r2SCAN run on SnSi3 [P-4m2], -0.8% uniaxial strain along [100] finished: strain energy = 0.634 meV atom⁻¹, σ (uniaxial, tension positive) = -1.106 GPa
MACE-MPA-0 (machine-learned potential) run on NaIn [Fd-3m, No. 227], biaxial ε∥ = -1.2%, (001) plane finished: average volume per atom = 26 A^3/atom; vs experimental value: unstrained NaIn (Fd-3m): volume = 24.63 Å³/atom (diffraction)
PBEsol run on Co₂P [Fm-3m, No. 225] finished: lowest optical-branch frequency at the BZ center (negative for an imaginary mode) = 314.1 cm^-1
BLYP run on BaAlGeH [P3m1, No. 156], biaxial ε∥ = +1%, (0001) plane finished: average volume per atom = 24 A^3/atom; vs experimental value: unstrained BaAlGeH (P3m1): volume = 21.32 Å³/atom (300 K, diffraction)
optB88-vdW run on PbTiO₃ [P4mm, No. 99], biaxial ε∥ = +1%, (001) plane finished: strain energy = 1.169 meV atom⁻¹, average in-plane stress (tensile positive) = 1.404 GPa
r2SCAN run on rock-salt LiCl [Fm-3m], +3% biaxial strain in the (110) plane, other dimensions held (remark: doubtful) finished: strain energy = 8.186 meV atom⁻¹
PBEsol run on TaZrC₂ [P-4m2, No. 115] finished: phonon-limited basal-plane resistivity at room temperature = 17.10 μΩ·cm, phonon-induced electrical resistivity in the c direction at room temperature = 18.40 μΩ·cm, electron-phonon mass enhancement parameter λ = 0.377, electronic mean free path at room temperature = 8.593 nm
PBE run on AlB2-type ScB₂ finished: mean density of states in a window of roughly ±0.2 eV centred on EF = 0.311 states/eV per atom, mean carrier speed at the Fermi energy = 5.972 10⁵ m/s, polarization-averaged intraband plasma energy = 5.553 eV, in-plane Drude plasma frequency = 5.675 eV, unscreened plasma frequency along c = 5.299 eV, ρ0λ averaged over transport directions = 9.982 10⁻¹⁶ Ω m²
MS2 run on antiperovskite Sc₃AlC [Pm-3m, No. 221], keeping the Sc₃PbC lattice finished: mean density of states in a window of roughly ±0.2 eV centred on EF = 0.137 states/eV per atom
HSE06@PBE run on alpha-GeTe, (0001)-plane biaxial strain: +1.6%, cell clamped out of plane finished: calculated energy band gap = 0.9 eV; vs experimental value: unstrained GeTe (distorted rock salt, R3m): band gap = 0.6 eV
r2SCAN run on TaSiC2 [R3m] finished: ρλ figure of merit for basal-plane transport = 16.99 10⁻¹⁶ Ω m², c-axis resistivity–mean free path product = 13.80 10⁻¹⁶ Ω m²
PET-OMat-S (machine-learned potential) run on CaGaSiH [P3m1, No. 156] finished: heat of formation = -0.4 eV atom⁻¹